Computed values

When LiNi6Ag2F18 (P321) is calculated with PBE+U, the E_f is -2.1 eV per atom.
When YMgGe (Cmcm) is calculated with MACE-MPA-0 (machine-learned potential), the E_f is -0.6 eV per atom.
We ran DFT (PBEsol) on SiHfS4 (Cmmm) and found that its E_f is -0.9 eV per atom.
We ran PBE+U on KTl6VO6 (R-3m) and found that its E_f is -1.1 eV per atom.
We ran DFT (PBEsol) on Zr3Ag3In2 (Pmm2) and found that its E_f is -0.1 eV per atom.
Experimentally, Pb2Bi2Te5 (P-3m1) has a formation enthalpy of -225 kJ/mol. When Pb2Bi2Te5 (Cm) is calculated with PET-MAD-S 1.6 (machine-learned potential), the E_f is -0.3 eV per atom.
We ran DFT (PBEsol) on BiAlO3 (R32) and found that its E_f is -2.0 eV per atom.
Measurements on LaFeO3 (Pnma) find a formation enthalpy of -2.801 eV/atom (compiled experimental thermochemistry). When rhombohedral LaFeO3 (R-3c) is calculated with PBE+U, the E_f is -2.9 eV per atom.
We ran PET-MAD-S 1.6+D3(BJ) (machine-learned potential) on Cd5S3Se2 (R3m) and found that its E_f is -0.8 eV per atom.
We ran DFT (r2SCAN) on Cu2InAlO4 (P-3m1) and found that its E_f is -1.7 eV per atom.
When ScBN2 (P3m1) is calculated with LAK, the E_f is -0.8 eV per atom.
We ran MACE-MPA-0 (machine-learned potential) on AgCuIn (P3m1) and found that its E_f is 0.1 eV per atom.
We ran PBEsol+D3(BJ) on Ga3Al5As8 (P3m1) (P3m1 order with 38% unlike pairs) (remark: doubtful: it includes the strain energy of another functional's geometry) and found that its E_f is -0.3 eV per atom.
When La2AlTaO7 (Cmmm) is calculated with DFT (PBE) (remark: doubtful: it includes the strain energy of another functional's geometry), the E_f is -2.7 eV per atom.
We ran DFT (r2SCAN) on MoNbSeTe3 (P3m1) (remark: doubtful: it includes the strain energy of another functional's geometry) and found that its E_f is -0.5 eV per atom.
When Al3B5As8 (P3m1) is calculated with PET-OMAD-S (machine-learned potential) (remark: doubtful: it includes the strain energy of another functional's geometry), the E_f is 0.2 eV per atom.